Calculated properties

ThFe2 (Fd-3m, no. 227), at 12 GPa
functional: DFT (PBEsol)
total magnetic moment per atom: 0.79 μB/atom

Pb3Bi2 (P-3m1, no. 164)
functional: PET-OMat-S (machine-learned potential)
remark: doubtful: it relaxed to a cell whose proportions differ from the given one's by over 8%
volume: 36.1 Å3/atom

ordered Sn0.25Ge0.25Si0.5O2 (Imm2, no. 44), +1.5% uniaxial strain along [010]
functional: HSE06@PBE
calculated minimum direct band gap: 4.591 eV

ZrMnC (I-4m2, no. 119)
functional: DFT (PBEsol)
formation energy per atom: -0.10 eV atom⁻¹

fluorite-type LaH2 (Fm-3m, no. 225), +0.75% uniaxial strain along [001]
functional: DFT (PBE)
electronic DOS in a window of about ±0.2 eV centered on the Fermi energy: 0.316 states/eV per atom
⟨vF⟩: 5.155 10⁵ m/s
strain energy: 0.136 meV/atom
σ (uniaxial, tension positive): 0.375 GPa

AuCuAl4 (Cccm), +2.4% uniaxial strain along [100]
functional: MACE-MPA-0 (machine-learned potential)
strain energy: 3.396 meV/atom
σ (uniaxial, tension positive): 2.642 GPa

Sr2HfSnO6 (Fm-3m, no. 225)
functional: DFT (PBE)
volume: 14.1 Å3/atom

GaB5N6 (P-62m, no. 189), -2.4% biaxial strain in the (11-20) plane
functional: DFT-LDA
hole effective mass (harmonic mean over directions): 0.920 m₀

cubic SrRuO3 (Pm-3m)
functional: DFT (PBEsol)
remark: not the ground state
total magnetic moment per atom: 0.37 μB/atom
experiment: SrRuO3 (Pnma): saturation moment per atom 0.32 μB

Ni2Ge (Pnma, no. 62), -0.75% biaxial strain in the (001) plane
functional: DFT (PBE)
volume: 11.9 Å3/atom

MoSSe (P3m1, no. 156)
functional: r2SCAN meta-GGA
calculated bandgap energy: 0.67 eV
experiment: MoSSe (P3m1): optical gap 1.78 eV (film, 1 layer, 0 K, photoluminescence of the neutral exciton)

Sm2TiAlO6 (P4/mmm, no. 123), at 4.5 GPa
functional: PET-OMat-S (machine-learned potential)
volume: 11.0 Å3/atom